DFT results

Q: What does PBEsol give for NaAlSi (sodium aluminum silicide) [P4/nmm, no. 129] (biaxially strained by +2% in the (001) plane, cell otherwise fixed) (remark: doubtful)?
A: The ρλ figure of merit for c-axis transport is 1029 10⁻¹⁶ Ω m².

Q: What does HSE06@PBE give for rhombohedral KNbO$_3$ [R3m, no. 160]?
A: The calculated smallest valence-to-conduction band gap at the same k-point is 4.826 eV.

Q: What does PET-OMAD-S (machine-learned potential) give for Al$_4$P$_3$N [P$\bar{4}$3m, no. 215]?
A: The bulk modulus B is 101 GPa.

Q: What does PBEsol give for AgAuS (silver gold sulfide) [Cmcm, no. 63]?
A: The m$_h$* (harmonic average over directions) is 0.118 m₀, the G$_{VRH}$ is 13.20 GPa, the Young's modulus E in the Hill approximation is 35.63 GPa, the Poisson's ratio ν$_H$ in the Hill approximation is 0.350 and the polycrystalline longitudinal sound velocity is 2.469 km/s.

Q: What does PBEsol give for ordered PbS$_{0.5}$Te$_{0.5}$ [R$\bar{3}$m, no. 166]?
A: The cell parameter a is 4.362 Å, the cell length c is 21.34 Å, the ρ is 8.133 g/cc and the mean nearest-neighbour distance is 3.033 Å.

Task: estimate the HSE06 result for ScN (scandium nitride) [Fm$\bar{3}$m, no. 225] (cell parameters taken from LuN).
Answer: calculated smallest valence-to-conduction band gap at the same k-point 2.208 eV
As measured, unstrained ScN (rock-salt, Fm-3m) has a smallest direct gap of 2.1 eV.

Task: estimate the GW (G0W0 from PBE) result for rock-salt BaS [Fm-3m] (+1.5% biaxial strain in the (111) plane).
Answer: calculated band-gap energy 3.43 eV
When unstrained BaS (NaCl type, Fm-3m) is measured, the band gap is 3.81 eV (single crystal, 2 K, indirect, X conduction band to Gamma valence band).

Task: estimate the LAK result for InBSb$_2$ [P$\bar{4}$m2, no. 115].
Answer: E$_f$ 0.30 eV per atom

Q: What does MACE-MPA-0 (machine-learned potential) give for Ru2CuNi [P3m1]?
A: The G$_{VRH}$ is 101.1 GPa, the Young's modulus E in the Hill approximation is 261.3 GPa, the elastic constant C$_{11}$ is 374.1 GPa, the elastic constant C$_{12}$ is 145.7 GPa, the elastic constant C$_{13}$ is 127.8 GPa and the elastic constant C$_{33}$ is 339.4 GPa.

Task: estimate the PW91 result for InBN$_2$ [P$\bar{4}$m2, no. 115].
Answer: effective mass of electrons 0.17 m₀

Task: estimate the PBEsol result for ScGaAl2N4 [P4mm] (-1% uniaxial strain along [001]).
Answer: bulk modulus B 235 GPa

Task: estimate the WC result for hexagonal diamond Si [P6$_3$/mmc, no. 194].
Answer: calculated band-gap energy 0.31 eV
Experiment gives it a band gap of 1.2 eV (4-layer polytype, optical transmission).

Q: What does LAK give for Li$_8$SeO$_3$ [Pm$\bar{3}$m, no. 221]?
A: The m$_h$* (harmonic average over directions) is 1.041 m₀.

Task: estimate the PBEsol result for gamma''-NbNi$_3$.
Answer: bulk modulus B 233 GPa

Q: What does WC+SOC give for LuN [Fm-3m]?
A: The density of states within about 0.2 eV of the Fermi energy is 0.046 states/eV per atom.

Q: What does r²SCAN give for TaVW$_2$ intermetallic [P4/mmm, no. 123]?
A: The elastic-constant Debye temperature T$_D$ is 278.4 K.